First-principles data

La5YAu4Ga2 [I4mm, no. 107] by DFT-HSE06 → mean atomic volume 26.4 Å3/atom
Rb2SnZn2Te4 [C2/m] by DFT-r2SCAN → mean atomic volume 34.5 Å3/atom
Mg4RhPd2Au [R-3m, no. 166] by vdW-DF-cx → mean atomic volume 15.8 Å3/atom
MgIrNi2C [P4/mmm, no. 123] by DFT-PBEsol → mean atomic volume 11.7 Å3/atom
K2SnSe3 [P-1, no. 2] by PET-OMAD-S (machine-learned potential) → mean atomic volume 32.7 Å3/atom
MgSO4 [I41/amd, no. 141] by DFT (LDA) → mean atomic volume 9.8 Å3/atom [experiment: MgSO4 (Pnma): volume = 11.39 Å³/atom (300 K, diffraction)]
NaK4NBr2 [R-3m] by DFT-PBEsol → mean atomic volume 30.4 Å3/atom
Ti6C3N2 [C2/m, no. 12] by GFN1-xTB (tight binding) → mean atomic volume 10.4 Å3/atom
As2Se3 [R-3m, no. 166], +2.4% biaxial strain in the (0001) plane by optPBE-vdW → mean atomic volume 24.9 Å3/atom [experiment: unstrained As2Se3 (P21/c): volume = 25.93 Å³/atom (diffraction)]
Ba2SrMg2Bi4 [C2/m, no. 12] by DFT-r2SCAN → mean atomic volume 36.1 Å3/atom
tetragonal Pt2Si by HISS → mean atomic volume 15.2 Å3/atom [experiment: volume = 15.49 Å³/atom (diffraction)]
Hf4AuSiC2 [P-6m2] by DFT-r2SCAN → mean atomic volume 15.9 Å3/atom